DD-r²SCANH predicts that Pb4GeSe3Te2 (space group R3m) (on the lattice of Pb4SnSe3Te2) (remark: doubtful: the cells may differ in a second way, such as a distortion that only some of them made, so their differences needn't come from the stated change) has a calculated minimum vertical band gap of 1.030 eV.

DFT (PBEsol) gives Li2H4O2BrI (space group Pmm2) a B_0 of 25 GPa.

BEEF-vdW gives BaLa2Ni (space group R3m, rhombohedral) a formation enthalpy of -0.1 eV atom⁻¹.

HISS gives InGa3N3As (space group Cm) (+1% biaxial strain in the (010) plane) a cell volume per atom of 15 Å³ per atom.

r²SCAN+D4 gives Rb2TeS2F4 (space group C2/m, monoclinic) a highest Gamma-point phonon wavenumber of the calculated cell of 472.5 cm^-1.

DFT-LDA gives cubic BaFeO3 (space group Pm-3m) (-1.2% biaxial strain in the (111) plane) a magnetization M of 0.7 μ_B/atom. In experiments on unstrained BaFeO3 (cubic perovskite, Pm-3m), the saturation moment per atom is 0.7 μB (powder, in a saturating field, magnetisation).

r2SCAN meta-GGA gives ordered Sn0.875Ge0.125 (space group Cm, monoclinic) (remark: without LO-TO splitting) a top zone-centre optical mode of 211 cm^-1.

DFT-LDA gives Heusler FeCo2Ge (space group Fm-3m) (+1.2% uniaxial strain along [110]) a magnetization M of 1.2 μ_B/atom. In experiments on unstrained FeCo2Ge (Fm-3m), the saturation moment per atom is 1.42 μB (polycrystal, saturation magnetisation at 5 K).

DFT (PBEsol) predicts that TaTiN2 (space group Pmn21, orthorhombic) (at the lattice parameters of TaWN2) has a calculated VBM–CBM gap of 0.0 eV.

MACE-MPA-0 (machine-learned potential) predicts that MgRu2Al3 (space group P4/mmm, tetragonal) has a formation enthalpy of -0.5 eV atom⁻¹.

r2SCAN meta-GGA predicts that NbRh2Al3 (space group P4/mmm, tetragonal) has a cell parameter a of 2.950 angstrom, a unit cell dimension c of 9.889 angstrom, a calculated density of 7.325 g/cm3, a nearest-neighbor distance averaged over all atoms of 2.612 angstrom and a mean Rh–neighbor distance (8 nearest neighbors) of 2.568 angstrom.

r2SCAN meta-GGA predicts that Y2PdNiAl4 (space group Amm2, orthorhombic) has a calculated density of 5.070 g/cm3, a nearest-neighbor distance averaged over all atoms of 2.577 angstrom, a cell parameter a of 6.921 angstrom, a length of lattice vector b of 4.128 angstrom, a unit cell dimension c of 10.34 angstrom and an average distance from the Ni site to its 9 nearest neighbors of 2.667 angstrom.

MACE-MPA-0 (machine-learned potential) predicts that SiPtO4 (space group P2/m, monoclinic) (remark: doubtful) has a B_0 of 249 GPa.

SevenNet-l3i5 (machine-learned potential) gives Sc4InGeC2 (space group P-6m2, hexagonal) a second-order elastic constant C44 of 52.07 GPa, a ν_H of 0.264, a longitudinal sound velocity v_l (polycrystalline) of 5.934 km s⁻¹, a speed of sound (shear waves, polycrystal) of 3.362 km s⁻¹ and an elastic Debye temperature θ_D of 426.9 K.

WC predicts that Hf2TiSiC4 (space group P3m1, trigonal) has a cell volume per atom of 14 Å³ per atom.

r²SCAN+rVV10 predicts that GeClF (space group Pnma, orthorhombic) has a calculated density of 3.675 g/cm3, a nearest-neighbor distance averaged over all atoms of 2.163 angstrom, a cell parameter a of 5.953 angstrom, a length of lattice vector b of 3.526 angstrom, a unit cell dimension c of 10.94 angstrom and an average distance from the F site to its 2 nearest neighbors of 2.073 angstrom.

r2SCAN meta-GGA gives Pb2SrS3 (space group P-3m1, trigonal) a cell volume per atom of 27 Å³ per atom.

r2SCAN meta-GGA predicts that L21 TiCu2Al has a lowest optical phonon frequency at Γ (imaginary shown as negative) of 143.8 cm^-1, an electron-phonon mass enhancement parameter λ of 0.282 and an electron mean free path λ (300 K) of 7.520 nm.

DFT (PBEsol) gives PbSnS2 (space group R-3m, rhombohedral) a formation enthalpy of -0.5 eV atom⁻¹.

HSE03 gives Ni2Ga2Sn (space group P-3m1, trigonal) ((0001) in-plane biaxial strain of -4.5%, no out-of-plane cell relaxation) a density of states within about 0.2 eV of the Fermi energy of 0.190 states/eV per atom, an energy relative to the unstrained structure of 60.56 meV/atom and a mean in-plane stress (negative in compression) of -16.25 GPa.

WC predicts that ordered Ba0.75Sr0.25 (space group Fm-3m, cubic) has a density of states within about 0.2 eV of the Fermi energy of 1.526 states/eV per atom and a mean Fermi speed of 2.383 10⁵ m/s.

DFT (PBEsol) predicts that 27R-silicon carbide ((0001) plane strained biaxially by +0.8%) (remark: without LO-TO splitting) has a top zone-centre optical mode of 932 cm^-1. In the lab, unstrained SiC (3-layer polytype, F-43m) shows a highest zone-centre phonon of 795 cm⁻¹ (Raman).

DFT (PBEsol) predicts that Ga2S2Te (space group I41md) has a cell volume per atom of 25 Å³ per atom.

DFT (PBEsol) gives ordered Ba0.75Ca0.25Se (space group Pm-3m, cubic) a ⟨ε_∞⟩ of 5.628, an isotropically averaged refractive index n(λ → ∞) of 2.372 and a refractive index difference n_e − n_o of 0.000.